Simulation summary

* FeLaF6 in Fm-3m, +0.8% biaxial strain in the (110) plane: r²SCAN atomic volume 19.6 Å^3/atom
* PbSiTe3 in P-31m: rVV10 atomic volume 33.5 Å^3/atom
* Au3Na2Cs in P4/mmm: PBEsol atomic volume 25.3 Å^3/atom
* VScB4 in P6/mmm: rev-vdW-DF2 atomic volume 8.7 Å^3/atom
* GaIn2YN4 in P-42m: TM atomic volume 15.1 Å^3/atom
* PdFe2NbTi2 in I4/mmm: GAM atomic volume 14.2 Å^3/atom
* Ge3PbC4 in P-6m2: rev-vdW-DF2 atomic volume 17.6 Å^3/atom
* ZnMn3N antiperovskite: HSE06 atomic volume 13.3 Å^3/atom; vs measured: volume = 11.88 Å³/atom (diffraction)
* AuPtRhZr in Pmmm: SCAN+rVV10 atomic volume 15.9 Å^3/atom
* Ag2K3CsSb2 in Pm: PET-OMat-S+D3(BJ) (machine-learned potential) atomic volume 35.2 Å^3/atom
* YAgO2 in P63/mmc, at 16 GPa: CHGNet 0.3.0 (machine-learned potential) atomic volume 15.0 Å^3/atom
* SnGeSb2Te5 in R3m: rVV10 atomic volume 33.5 Å^3/atom